rock-salt ZrC (Fm-3m) by r2SCAN meta-GGA -> principal plasma energy ratio ħω_p,mid/ħω_p,max 1, planar-surface α<sub>s</sub> 52 %, visible light transmission (VLT) at 10 nm film thickness 32 %, localized surface plasmon resonance quality factor −ε<sub>1</sub>/ε<sub>2</sub> at 633 nm 0.00, R(633 nm) 46 %, variation of reflectance R with polarisation at 633 nm 0 points
ordered Rb<sub>1.5</sub>Na<sub>0.5</sub>Te (No. 31), (120) face by r2SCAN meta-GGA -> surface energy σ 0.2 J m⁻²
CaBi2Ta2O9 (Cmc21) by strained cells' stresses (r2SCAN) -> P-wave modulus M as provided to AMSET 173 GPa
Cs<sub>3</sub>VF<sub>8</sub> (No. 186) by r2SCAN+U, for one domain at 0 K -> magnitude of d<sub>33</sub> along [001] 10.1 pC/N
SrTe2 (I4/mcm) by r2SCAN meta-GGA -> G-modulus 21 GPa, E-modulus 52 GPa
ordered YTe<sub>0.5</sub>S<sub>0.5</sub> (No. 160) by r2SCAN+rVV10 -> net magnetization 0.0 μB per atom
CoSn(PO<sub>4</sub>)<sub>2</sub> (No. 11) by r2SCAN+U -> net magnetization 0.0 μB per atom
brownmillerite Sr<sub>2</sub>Fe<sub>2</sub>O<sub>5</sub> (No. 46) by r2SCAN+U -> atomic volume 14 Å³/atom; vs experiment: volume 13.57 Å³/atom (diffraction)
BaAlBO<sub>4</sub> (No. 146) by r2SCAN meta-GGA -> net magnetization 0.0 μB per atom
Y<sub>2</sub>Cu<sub>2</sub>In (No. 127) by r2SCAN meta-GGA -> principal plasma energy ratio ħω_p,mid/ħω_p,max 0.66, planar-surface α<sub>s</sub> 41 %, visible light transmission (VLT) at 10 nm film thickness 34 %, localized surface plasmon resonance quality factor −ε<sub>1</sub>/ε<sub>2</sub> at 633 nm 0.23, R(633 nm) 54 %, variation of reflectance R with polarisation at 633 nm 8 points
YAlN<sub>2</sub> (No. 33), wavelength: 589 by HSE06 with independent particles -> absorption coefficient α at λ = 589 nm from the HSE06 band structure 0 per μm, ε<sub>∞</sub> (HSE06-IPA) 4.85, constringence from HSE06 hybrid-functional bands 23.9
bismuth orthotantalate (No. 52) by r2SCAN meta-GGA -> calculated density 9.05 g/cm^3, energy relative to the most stable decomposition products -31 meV atom⁻¹, cohesive energy of the solid 5.99 eV per atom; vs experiment: BiTaO4 (phase not stated): density 9.149 g/cm³ (from XRD lattice parameters)
KInTe2 (I4/mcm) by HSE06 hybrid DFT -> computed energy gap 1.8 eV
silver orthogermanate (No. 86) by derived from AMSET without the carriers' screening of phonons (r2SCAN's bands fitted to HSE06's, with spin-orbit coupling), and from the phonons' Boltzmann equation (r2SCAN) -> dimensionless figure of merit at 600 K, optimized over hole concentration, with the phonon thermal conductivity scaled from 300 K 0.529
Pt<sub>7</sub>Sb (No. 225) by rev-vdW-DF2 -> enthalpy of formation -0.1 eV per atom
calcite-type magnesium carbonate by r2SCAN+U -> enthalpy of formation -2.3 eV per atom; vs experiment: formation enthalpy -1095.8 kJ/mol (298 K)